Computed values

rock-salt yttrium monosulphide | PET-OMAD-S (machine-learned potential) | volume: 20.3 Å³ per atom; vs experiment: volume = 20.65 Å³/atom (diffraction)
VMoN2 (space group R-3m), on the lattice of ZrMoN2 | PBE | density of states within about 0.2 eV of the Fermi level: 1.001 states/eV per atom | mean Fermi velocity: 2.585 10⁵ m/s | spin polarisation near the Fermi level: 46.19 % | largest spin moment on one atom: 1.640 μB
Sn2SrPbO6 (space group P4/mmm) | PBE (remark: without LO-TO splitting) | highest zone-center phonon: 703 cm⁻¹
Mg3HgS2Se2 (space group P3m1) | SevenNet-0 (machine-learned potential) | lowest optical phonon at the zone centre (negative if imaginary): 27.30 cm⁻¹